[DFT (r2SCAN)] Ba2DySbO6 (Fm-3m) (remark: 4f levels left out): theoretical electronic band gap = 4.7 eV [observed: band gap 4.52 eV (UV-Vis reflectance)]
[a calculation of effective masses (r2SCAN on HSE06's structure, without spin-orbit coupling)] Ba3SrO4 (Pm-3m): splitting between the top two valence bands at the VBM = 0.00 eV
[DFT (r2SCAN)] K3BiO4 (P-1): density = 4.28 g/cc, decomposition energy ΔEd (compound minus competing phases) = -43 meV/atom, cohesive energy (E_coh) = 3.46 eV atom⁻¹
[HSEsol] La2ZnO4 (Pnma): theoretical electronic band gap = 4.3 eV
[DFT (r2SCAN)] ScCoGe (Pnma): maximum local magnetic moment = 0.98 Bohr magnetons, net magnetization = 0.00 T, modulus of the electron spin polarization P(EF) = 0.00 %, magnetic energy difference ΔE = E_other − EFM (lowest-energy other order) = -38 meV per magnetic atom
[DD-RSH-CAM with spin-orbit coupling] Cd4Te3Se (Pmm2): theoretical minimum direct energy gap less the fundamental gap with the dielectric-dependent range-separated hybrid DD-RSH-CAM = 0.00 eV
[r2SCAN+rVV10] CsAsSe2 (P2_1/c), (010) slab: VBM depth below vacuum = 4.2 eV
[r2SCAN+U] BaNi4O8 (R-3m): density = 4.68 g/cc, decomposition energy ΔEd (compound minus competing phases) = 48 meV/atom
[DFT (r2SCAN)] Y4Sn2C (I4/mmm): total magnetic moment per atom = 0.0 Bohr magnetons per atom
[r2SCAN for the defects, against the other code's G0W0 band edges] BaZn2O3 (Cmc2_1): p-type pinning energy E_pin(p) − E_VBM(G₀W₀) = 0.90 eV, depth of the n-type pinning level below the G₀W₀ quasiparticle CBM = 0.22 eV
[DFT (r2SCAN)] Hg7CdZn8S16 (P1), (011) surface: surface energy per unit area = 0.4 J/m^2
[HSE06+D3] GeW7S16 (P-6m2): E_form = -0.7 eV atom⁻¹
[DFT (r2SCAN)] ScRh2Sn2 (P4/nmm), (112) slab (remark: perhaps lowered by a distortion): surface energy per unit area = 0.7 J/m^2
[DFT (r2SCAN)] ZrGe2 (Cmcm): shear modulus G = 79 GPa, Young's modulus E = 193 GPa
[DFT (r2SCAN)] LaZrN2 (R-3m): E_form = -1.8 eV atom⁻¹
[DFT (r2SCAN)] Co7Ge (Pmm2): theoretical electronic band gap = 0.0 eV
[DFT (r2SCAN)] Ba3Pt4Bi4 (Immm), (114) surface: work function φ = 3.6 eV
[DFT (r2SCAN)] CaZrO3 (R3c): E_form = -3.6 eV atom⁻¹ [observed: CaZrO3 (Pnma): formation enthalpy -1767 kJ/mol (298 K, Kubaschewski's thermochemical tables)]
[DFT (r2SCAN)] Ir3Ge (I4/mcm), (101) slab: surface energy per unit area = 2.1 J/m^2
[DFT (r2SCAN)] Hf3ZrN2 (Pm): E_form = -1.4 eV atom⁻¹
[a hydrogen-like model (on r2SCAN+rVV10's band mass)] SnGe7Te8 (R3m), interstitial Na (remark: a hydrogen-like estimate): donor energy level below the bottom of the conduction band = 0.00 eV, depth of the deepest CTL from the closest band edge = 0.00 eV
[DFT (r2SCAN)] Rh2NbAl (P4/mmm), (102) surface: energy of oxygen adsorption with the regularized-restored SCAN (r²SCAN) functional = -2.15 eV, r²SCAN adsorption energy of CO = -2.27 eV, r²SCAN adsorption energy difference ΔE_O − ΔE_CO = 0.115 eV
[DFT (r2SCAN)] Nd2InTe (R-3m) (remark: 4f levels left out): theoretical electronic band gap = 0.0 eV
[DFT (r2SCAN)] Sc5AsS4 (Immm), (010) surface: surface energy per unit area = 0.7 J/m^2